Computed values

Crystal; Symmetry; Case; Functional; Remark; Result; expt.
Pt3CoSi4; Pm; -; PET-OMat-S (machine-learned potential); -; energy of formation -0.64 eV/atom; -
Hf1 O4 Si1; I-4m2, no. 119; -; GGA-PBE; -; volume 11.5 Å³/atom; Hf1 O4 Si1 (I41/amd): volume = 10.73 Å³/atom (diffraction)
cubic perovskite AgMgF3; Pm-3m; -; PET-MAD-S 1.6 (machine-learned potential); -; bulk modulus 90 GPa; -
CaSrZr2O6; Amm2; -; MACE-MPA-0 (machine-learned potential); -; volume 14.9 Å³/atom; -
Sc2Ge2Se5; P-3m1; -; SevenNet-0 (machine-learned potential); doubtful: it includes the strain energy of another functional's geometry; energy of formation -0.98 eV/atom; -
As2 B1 Ga5 N4; P3m1, no. 156; -; r²SCAN; -; "density 5.800 g/cm³; mean distance to the nearest neighbour 1.943 Å; lattice constant a 3.335 Å; lattice constant c 16.80 Å; mean distance from the B site to its first shell of neighbours 1.586 Å"; -
Ge1 O6 Sc2 Sn1; R3, no. 146; -; GGA-PBE; -; "density 4.889 g/cm³; mean distance to the nearest neighbour 2.091 Å; lattice constant a 5.474 Å; lattice constant c 14.81 Å; mean distance from the Ge site to its 3 nearest neighbours 2.203 Å"; -
Pd3 Pt1; Pm-3m, no. 221; lattice parameters set to Fe3Pt values; SevenNet-l3i5 (machine-learned potential); -; "longitudinal speed of sound in a polycrystal 5.936 km/s; transverse speed of sound in a polycrystal 2.598 km/s; elastic Debye temperature 370.8 K"; -
Ca2 F1 N1; P-3m1, no. 164; -; GW (G0W0 from PBEsol); -; calculated band gap 2.50 eV; -
Bi2 Ge1 Te4; R-3m, no. 166; at 3 GPa; rev-vdW-DF2; -; volume 30.4 Å³/atom; Bi2 Ge1 Te4 (R-3m) at ambient pressure: volume = 29.61 Å³/atom (diffraction)
ZnGeS2; P4/nmm; at 2 GPa; rev-vdW-DF2; -; volume 22.1 Å³/atom; -
Co2 Ir1 Pt5 Si8; Cm, no. 8; -; MACE-MPA-0 (machine-learned potential); -; lowest optical phonon at the zone centre (negative if imaginary) 52.04 cm⁻¹; -